molybdenum mononitride [Cmce, No. 64]
functional: DFT (r2SCAN)
calculated band gap: 0.00 eV
experimental value: MoN (P63mc): band gap = 0 eV (a metal, no gap)

thallium trifluoride [Fd-3m, No. 227]
functional: DFT (r2SCAN)
bulk modulus: 33 GPa

double perovskite strontium copper tungstate
functional: r2SCAN+U
magnetic moment: 0.00 μB per atom

caesium arsenide [Fm-3m, No. 225]
functional: r2SCAN+rVV10
volume: 41.5 Å³ per atom
experimental value: Cs3As (P63cm): volume = 46.77 Å³/atom (293 K, diffraction)

CsFe2F7 [P4/mmm]
functional: r2SCAN+U
magnetic moment: 0.00 μB per atom

rubidium hexachloroplumbate [Fm-3m, No. 225]
functional: r2SCAN+U
volume: 30.3 Å³ per atom
experimental value: volume = 29.46 Å³/atom (diffraction)

Cs2Au2ICl5 [Pmm2]
functional: r2SCAN+rVV10
volume: 31.2 Å³ per atom

KN4O2Re3 [Cm, No. 8]
functional: r2SCAN+rVV10
magnetic moment: 0.00 μB per atom

BSi2Ta3Ti3 [P-62m, No. 189], spin-unpolarized
functional: DFT (r2SCAN)
formation energy: -0.60 eV per atom

Be2CuNi [Fm-3m, No. 225]
functional: DFT (r2SCAN)
density: 6.38 g/cm³
energy above competing phases: 25 meV/atom
cohesive energy: 4.30 eV/atom
states at Fermi level: 0.36 per eV per atom

B2NbOsTi [Pnnm, No. 58]
functional: DFT (r2SCAN)
formation energy: -0.81 eV per atom

Br2Ra2Se [Pnma, No. 62]
functional: r2SCAN+rVV10
formation energy: -2.34 eV per atom

CoK2O2 [Pnma, No. 62]
functional: DFT (r2SCAN)
calculated band gap: 1.54 eV

Al(OH)3 [R3c]
functional: DFT (r2SCAN)
magnetic moment: 0.00 μB per atom

InK2Te4Tl [I-42m, No. 121]
functional: hybrid DFT (HSE06)
calculated least direct gap: 1.36 eV

Mn2RbS4Sc [Cmme, No. 67]
functional: r2SCAN+rVV10
largest altermagnetic splitting: 0.45 eV
mean altermagnetic splitting: 0.183 eV
lead of the best altermagnetic order over the best other: 0.6 meV per magnetic atom

F6Mn2Na [P42/mnm, No. 136]
functional: DFT (PBE)
volume: 13.1 Å³ per atom

B6Hf2Ti [P6/mmm, No. 191]
functional: DFT (r2SCAN)
magnetic moment: 0.00 μB per atom

Li2SrAuSb [I4mm]
functional: DFT (r2SCAN)
volume: 24.1 Å³ per atom

chalcopyrite zinc silicon arsenide
functional: r2SCANh
calculated least direct gap: 1.87 eV
density: 4.73 g/cm³
energy above competing phases: -117 meV/atom
experimental value: smallest direct gap = 2.12 eV (300 K, reflectance spectra), density = 4.7 g/cm³ (chalcopyrite)

aluminum orthoborate [Pna21, No. 33]
functional: hybrid DFT (HSE06)
calculated least direct gap: 7.38 eV
density: 2.87 g/cm³
energy above competing phases: 109 meV/atom

NaSe4SiY [P21, No. 4]
functional: r2SCAN+rVV10
magnetic moment: 0.00 μB per atom

thorite (thorium orthosilicate)
functional: hybrid DFT (HSE06)
calculated band gap: 6.94 eV

NaAlH4 [Cmcm]
functional: DFT (r2SCAN)
density: 1.44 g/cm³
energy above competing phases: 10 meV/atom
cohesive energy: 2.53 eV/atom
experimental value: NaAlH4 (I41/a): density = 1.24 g/cm³ (298 K)